compound; space group; system; functional; remark; result; experimental value
CuCrO2; Cmcm; -1.5% uniaxial strain along [100]; r2SCAN; -; volume 11 Å³/atom; unstrained CuCrO2 (R-3m): volume = 10.91 Å³/atom (diffraction)
TaTiW2; Fm-3m; -; r2SCAN; -; volume 16 Å³/atom; -
Li3AgAu2At6; #157; -; PBEsol; -; "shear modulus (Hill average) 4.41 GPa; Young's modulus (Hill average) 12.38 GPa; highest zone-centre vibration of the computed cell 291.5 cm⁻¹; energy of mixing from LiAgAt2 and LiAuAt2 in the P3m1 structure 2.696 meV/atom; Poisson's ratio (Hill average) 0.404; longitudinal speed of sound in a polycrystal 1.979 km/s"; -
CaLaAu2As2; #164; -; HSE06; -; formation energy -1.0 eV/atom; -
ScNaS2; #166; with the lattice vectors of ScCuS2; r2SCAN; without LO-TO splitting; highest zone-center phonon 565 cm-1; -
CsHgBrCl2; #11; -; PBEsol; -; volume 40 Å³/atom; -
Ti3Nb2Pd; P4/mmm; -; PET-MAD-S 1.6 (machine-learned potential); -; formation energy -0.2 eV/atom; -
Ga3Al2As4Sb; #160; -; r2SCAN; -; formation energy -0.5 eV/atom; -
Y2NiGa; #123; -; LDA (VWN)+SOC; doubtful; mean Fermi velocity 3.743 10⁵ m/s; -
Ti10CdIn; #12; -; PBEsol+DMFT; -; "largest lasting moment of a d shell in the paramagnet 0.596 μB; largest instantaneous moment of a d shell 1.771 μB; mass enhancement of the quasiparticles 1.362"; -
WTi3N4; #156; -; PET-OMat-S (machine-learned potential); -; formation energy -1.1 eV/atom; -
InNbO4; C2/m; -; HSE06+BSE; -; "binding energy of the lowest direct exciton 1.036 eV; energy of the lowest bright exciton 4.567 eV; refractive index at 589 nm with excitons 2.158"; -
Cu6AuAl; #187; -; HISS; doubtful; density of states within about 0.2 eV of the Fermi level 0.159 states/eV per atom; -
NbIrAgPt; #47; with the lattice vectors of NbIrRhPt; PBEsol+SOC; -; "density of states within about 0.2 eV of the Fermi level 1.077 states/eV per atom; mean Fermi velocity 2.752 10⁵ m/s"; -
MoCu2Ni; #123; with the lattice vectors of MoRu2Ni; r²SCAN+rVV10; -; "density of states within about 0.2 eV of the Fermi level 0.565 states/eV per atom; mean Fermi velocity 3.107 10⁵ m/s; spin polarisation near the Fermi level -44.26 %; largest spin moment on one atom 1.542 μB"; -
Nb2WB6; #166; with the lattice vectors of Mo2WB6; HSE06; -; lowest optical phonon at the zone centre (negative if imaginary) 108.0 cm⁻¹; -
LiRhF4; #65; uniaxial strain ∥ [010]: +2.4%; PET-MAD-S 1.6 (machine-learned potential); -; lowest optical phonon at the zone centre (negative if imaginary) 35.50 cm⁻¹; -
VGeO4; I-4; -3% uniaxial strain along [001]; PET-OMat-S (machine-learned potential); -; lowest optical phonon at the zone centre (negative if imaginary) 119.8 cm⁻¹; -
Cd2Hg3Te5; R3m; -3% biaxial strain in the (0001) plane, other dimensions held; HISS; -; "calculated smallest direct gap 0.888 eV; energy relative to the unstrained cell 21.93 meV/atom; mean in-plane stress, positive in tension -3.595 GPa"; -
magnesium hexafluorostannate; #148; -; HISS; -; calculated band gap 9.1 eV; -
Mg3ZnO4; #187; +0.75% (0001) biaxial strain; LDA; -; "energy relative to the unstrained cell 0.983 meV/atom; mean in-plane stress, positive in tension 1.958 GPa"; -
Ti4BN3; #221; -; r2SCAN; -; density of states within about 0.2 eV of the Fermi level 0.344 states/eV per atom; -
LaCuP2; #119; -; r2SCAN; -; "density of states within about 0.2 eV of the Fermi level 0.196 states/eV per atom; mean Fermi velocity 4.823 10⁵ m/s"; -
WSe3; Pm-3m; +0.8% biaxial strain in the (001) plane; PET-OMAD-S (machine-learned potential); -; "energy relative to the unstrained cell 2.461 meV/atom; mean in-plane stress, positive in tension 1.612 GPa"; -